Computed values

Q: What does r2SCAN+U give for MnAm2SbO7 (Imma)?
A: The ΔE_f is -2.60 eV/atom.

Task: estimate the DFT (r2SCAN) result for La2Cu4InAl3 (P-4m2).
Answer: average partial charge on lanthanum by Bader partitioning 1.50 e, average partial charge on copper by Bader partitioning -1.32 e, average partial charge on indium by Bader partitioning -0.21 e and average partial charge on aluminum by Bader partitioning 0.83 e

Q: What does DFT (r2SCAN) give for palladium plutonium sulfide (PdPuS2) (P2_1/c)?
A: The absolute local spin moment on Pd including SOC is 0.13 μB and the absolute local spin moment on Pu including SOC is 4.27 μB.

Q: What does DFT (r2SCAN) give for calcium palladium silicide (CaPd6Si4) (P-6m2)?
A: The Ca 3d partial density of states at the Fermi level per eV per Ca atom is 0.32, the Pd 4d partial density of states at the Fermi level per eV per Pd atom is 0.16 and the Si 3p partial density of states at the Fermi level per eV per Si atom is 0.33.

Q: What does DFT (r2SCAN) give for Pd9InSn2 intermetallic (P4/mmm)?
A: The incompressibility is 164 GPa.

Q: What does r2SCAN+rVV10 give for barium calcium zinc arsenide (BaCaZnAs2) (Cmc2_1)?
A: The incompressibility is 50 GPa.

Q: What does hybrid DFT (HSE06) give for Nb3SBr7 (P3m1)?
A: The calculated minimum direct energy gap is 1.60 eV and the calculated band gap in the presence of spin-orbit coupling is 1.60 eV.

Task: estimate the r2SCAN+rVV10 result for C6H8O3 (P2_1/c).
Answer: cell volume per atom 8.1 Å3/atom
Experimentally, C6H8O3 (P21/c) has a volume of 8.67 Å³/atom (100 K, diffraction).

Q: What does DFT (r2SCAN) give for RhPt2Zn4 intermetallic (I4/mmm)?
A: The Fermi-level density of states is 0.26 per eV per atom.

Task: estimate the DFT (r2SCAN) result for CaLaCuAu intermetallic (F-43m).
Answer: Fermi-level density of states 0.70 per eV per atom

Task: estimate the DFT (r2SCAN) result for CaCo3 (R-3m).
Answer: Ca 3d partial density of states at the Fermi level per eV per Ca atom 0.19 and Co 3d partial density of states at the Fermi level per eV per Co atom 0.51

Q: What does r2SCAN+rVV10 give for SbOCl (C2/m)?
A: The effective mass of holes at 2° to the a-axis is 0.62 mₑ, the effective mass of holes in the b direction is 1.1 mₑ and the hole effective mass at 2° from the normal to the ab plane is 18 mₑ.